Formula	Symmetry	Case	Functional	Remark	Result	measured
Y4Hg3Zn	No. 123	pressure: 8 GPa	MACE-MPA-0 (machine-learned potential)	without LO-TO splitting	maximum zone-center phonon frequency (no LO-TO splitting) 158 cm-1	-
Sc2InAlN4	No. 65	-	DFT-r2SCAN	doubtful	me* 0.34 m0	-
Al6GaP3As4	R3m	-	PET-OMat-S (machine-learned potential)	-	formation energy from the elements -0.51 eV per atom	-
Ca2SnSe3	No. 164	at the lattice parameters of Ca2SnS3	DFT-HSE06	-	calculated E_gap 1.68 eV	-
TiIrGe	No. 216	-	DFT-r2SCAN	-	ω_max(Γ) of the simulation cell 257.2 cm-1; VRH Poisson's ratio 0.385; longitudinal wave velocity of the polycrystalline aggregate 4.859 km/s; transverse wave speed cT in a polycrystalline solid 2.104 km/s; Debye temperature from elastic wave velocities 273.3 K	TiIrGe (Pnma): Debye temperature 399 K (polycrystal, calorimetric, T^3 term of low-temperature specific heat)
HgCN2	P21/c	+1.5% biaxial strain in the (010) plane	r2SCAN+rVV10	-	elastic strain energy 1.440 meV atom⁻¹; mean biaxial stress (tension positive) 0.981 GPa	-
stannite Cu2HgGeTe4	No. 121	-	DFT-HSE06	-	calculated min. direct gap 0.409 eV; directional harmonic mean hole mass ⟨1/mh*⟩⁻¹ 0.110 m0	-
Au2ZnSb	No. 160	-	DFT-PBEsol	-	volume 20.2 A^3/atom	-
Sr2ZnO2Br2	C2/m	-	MACE-MPA-0 (machine-learned potential)	-	frequency of the lowest Γ-point optical mode (negative values denote imaginary frequencies) 51.53 cm-1	-
CsRbPdH2	No. 160	-	PET-OMat-S (machine-learned potential)	without LO-TO splitting	maximum zone-center phonon frequency (no LO-TO splitting) 1668 cm-1	-
FeSi-type ruthenium monosilicide	No. 198	-0.5% [110] uniaxial strain	LDA (VWN)	-	calculated E_gap 0.19 eV	unstrained RuSi (P213): band gap 0.31 eV (activated resistivity)
ZrVAg	No. 129	-	AM05	-	formation energy from the elements -0.02 eV per atom	-
CdPb2S3	No. 71	-	DFT-HSE06	-	calculated E_gap 1.18 eV	-
AgI	Fm-3m	-	r2SCAN+D3(BJ)	-	volume 28.0 A^3/atom	AgI (P6mm): volume 34.45 Å³/atom (diffraction)
Cs2Ba2AsSb	No. 99	pressure: 2 GPa	DFT-r2SCAN	-	calculated min. direct gap 1.325 eV	-
Na4AuIBrCl	No. 10	+0.8% [001] uniaxial strain	DFT (LDA)	-	elastic strain energy 0.127 meV atom⁻¹; longitudinal stress in uniaxial tension (+) or compression (−) 0.207 GPa	-
CaCdO2	No. 166	-	WC	doubtful: it includes the strain energy of another functional's geometry	formation energy from the elements -2.07 eV per atom	-
Ca2ZnO3	No. 164	-	DFT-PBEsol	-	calculated E_gap 3.13 eV	-
chalcopyrite magnesium germanium diphosphide	-	-	DFT-PBEsol	-	formation energy from the elements -0.29 eV per atom	-
LiSc2In	No. 63	-	DFT-r2SCAN	doubtful	electron-phonon coupling strength λ 0.281; mean free path of electrons at 300 K 4.881 nm	-
copper(I) chromite	No. 63	uniaxial strain ∥ [100]: +3%, transverse dimensions constant	B3PW91	-	total magnetic moment per atom 0.00 μ_B/atom	-
Mo2Ru3Ir2Rh	Amm2	-	r2SCAN+SOC	-	density of states within about 0.2 eV of the Fermi energy 0.499 states/eV per atom	-
CsNa4CuO2Se	No. 123	-	PBEsol+U	doubtful	average ε∞ 3.876; isotropically averaged refractive index n(λ → ∞) 1.969	-
Ga2TaNbO8	Cmmm	-	SevenNet-l3i5 (machine-learned potential)	-	G_VRH 83.16 GPa; Young's modulus E in the Hill approximation 216.1 GPa; VRH Poisson's ratio 0.299; longitudinal wave velocity of the polycrystalline aggregate 6.636 km/s; transverse wave speed cT in a polycrystalline solid 3.551 km/s; Debye temperature from elastic wave velocities 525.3 K	-